TlHgI [P4/nmm]; hybrid DFT (HSE06); volume per atom: 47 Å3/atom
Th₃RhAl₅ [P6̄2m]; DFT (r2SCAN); volume per atom: 22 Å3/atom
KNa₂AuO₂ [Pnnm]; DFT (r2SCAN); volume per atom: 18 Å3/atom; vs experiment: volume = 18.71 Å³/atom (diffraction)
Na₂HfSe₃ [Fddd]; r2SCAN+rVV10; volume per atom: 23 Å3/atom
PbHgSiS₄ [I4̄]; hybrid DFT (HSE06); volume per atom: 24 Å3/atom
LiBF₄ [Cmcm]; r2SCAN+rVV10; volume per atom: 10 Å3/atom; vs experiment: LiBF4 (P3121): volume = 12.67 Å³/atom (200 K, diffraction)
SrPt4Ge4 [I4/m]; DFT (r2SCAN); volume per atom: 20 Å3/atom
La₂NiMnO₆ [I4/m]; r2SCAN+U; volume per atom: 12 Å3/atom
Zn₃SeS₂ [R3m]; DFT (r2SCAN); volume per atom: 21 Å3/atom
MgGa4N4 [R3m]; hybrid DFT (HSE06); volume per atom: 12 Å3/atom
HgIn [P3̄m1]; r2SCAN+rVV10; volume per atom: 25 Å3/atom; vs experiment: HgIn (R-3m): volume = 24.34 Å³/atom (diffraction)
LaC₆ [P6/mmm]; DFT-PBEsol; volume per atom: 11 Å3/atom
La2NiFeO6 [C2/m]; DFT (r2SCAN); volume per atom: 12 Å3/atom
CsSb₂F₇ [P2], no spin; DFT (r2SCAN); volume per atom: 22 Å3/atom; vs experiment: CsSb2F7 (C2/c): volume = 18.58 Å³/atom (diffraction)
PrVO₄ [I4₁/amd]; DFT (r2SCAN); volume per atom: 15 Å3/atom
Li₂Zr(CN₂)₃ [R3̄c]; r2SCAN+rVV10; volume per atom: 11 Å3/atom
Tl₂SrCl₄ [Amm2]; r2SCAN+rVV10; volume per atom: 30 Å3/atom
RbSnI₃ [R3c]; r2SCAN+rVV10; volume per atom: 45 Å3/atom; vs experiment: RbSnI3 (Pnma): volume = 41.84 Å³/atom (diffraction)
BaTh(BO₃)₂ [R3̄]; DFT (r2SCAN); volume per atom: 15 Å3/atom
KAu [Cmcm]; r2SCAN+rVV10; volume per atom: 31 Å3/atom
ScMo₂AlC₂ [P6₃/mmc]; DFT (r2SCAN); volume per atom: 13 Å3/atom
NaTl₄ [Immm]; DFT (r2SCAN); volume per atom: 29 Å3/atom
La₂Ir₂I [P6̄m2]; DFT (r2SCAN); volume per atom: 29 Å3/atom
LuRh₃B₂ [P6/mmm]; DFT (r2SCAN); volume per atom: 13 Å3/atom